First-principles data

Q: What does MACE-MPA-0 (machine-learned potential) give for Cs3Li3As2 (R-3m, #166)?
A: The formation enthalpy is -0.5 eV per atom.

Q: What does DFT-PBEsol give for CsKLiSb (R3m, #160)?
A: The formation enthalpy is -0.4 eV per atom.

Task: estimate the SOGGA result for MgCd5S2Te4 (P3m1, #156).
Answer: formation enthalpy -0.5 eV per atom

Q: What does DFT-r2SCAN give for CaAuAl6 (P4/mmm)?
A: The formation enthalpy is -0.3 eV per atom.

Task: estimate the DFT-HSE06 result for HfZrAl4 (F-43m, #216).
Answer: formation enthalpy -0.6 eV per atom

Q: What does SOGGA11 give for MgTiPtCu (F-43m, #216)?
A: The formation enthalpy is -0.6 eV per atom.

Task: estimate the DFT-HSE06 result for Pt2CuAg5 (I4/mmm).
Answer: formation enthalpy 0.0 eV per atom

Q: What does DFT-r2SCAN give for NiSc (Cmcm, #63)?
A: The formation enthalpy is -0.5 eV per atom.
Experiment gives NiSc (Pm-3m) a formation enthalpy of -89.4 kJ/mol (powder, direct synthesis calorimetry).